Simulation summary

Task: estimate the DFT (PBEsol) result for GeO4W (space group Pnna).
Answer: calculated band gap 1.12 eV

Q: What does HSE06 hybrid DFT give for triniobium aluminide (Nb3Al) (space group P4/mmm)?
A: The calculated band gap is 0.00 eV.
As measured, Nb3Al (phase not stated) has a band gap of 0 eV (a metal, no gap).

Q: What does DD-r2SCANH give for iodine pentafluoride (IF5) (space group Cmc21) (+3% equibiaxial strain in (001), other strain components zero)?
A: The calculated band gap is 9.80 eV.

Task: estimate the DFT (PBEsol) result for CaRu2S5O (space group Cm) (+2% uniaxial strain along [100], other dimensions held).
Answer: calculated band gap 0.00 eV

Task: estimate the GW (G0W0@r2SCAN) result for Ga2TeSe (space group P-3m1) (remark: doubtful: the result may owe much to the strain of another method's geometry).
Answer: calculated band gap 1.30 eV
Experiment gives GaTe0.5Se0.5 (alloy, monoclinic, C2/m) a band gap of 1.8 eV (nanostructure, photoluminescence).

Q: What does DFT-LDA give for Ta2RuC (space group P63/mmc) (at 15 GPa)?
A: The calculated band gap is 0.00 eV.

Task: estimate the DFT (PBEsol) result for Cs2H2SSe (space group P-1) (P-1 ordering, 100% unlike pairs).
Answer: calculated band gap 2.83 eV

Q: What does HSE06 hybrid DFT give for Al3VZr2 (space group R-3m) (FM spin arrangement)?
A: The calculated band gap is 0.00 eV.

Q: What does DFT (PBEsol) give for CoPW4 (space group P4/mcc)?
A: The calculated band gap is 0.00 eV.

Task: estimate the HSE06 hybrid DFT result for KLiO4Zn3 (space group Cm) (+1.5% (001) biaxial strain).
Answer: calculated band gap 3.32 eV

Task: estimate the r2SCAN+D4 result for In2S2Te (space group R3m).
Answer: calculated band gap 0.00 eV

Task: estimate the HSEsol result for BeHg4Te5 (space group I-4) (+1.6% (001) biaxial strain).
Answer: calculated band gap 0.45 eV

Task: estimate the HSE06 hybrid DFT result for AlB2LuO6 (space group R-3).
Answer: calculated band gap 7.76 eV

Q: What does DFT (PBEsol) give for KNa2O4V (space group I-42m)?
A: The calculated band gap is 3.84 eV.

Q: What does HSE06 hybrid DFT give for AgEuFTe (space group P4/nmm)?
A: The calculated band gap is 1.92 eV.

Q: What does DFT (PBEsol) give for CuScSe2 (space group R-3m)?
A: The calculated band gap is 0.72 eV.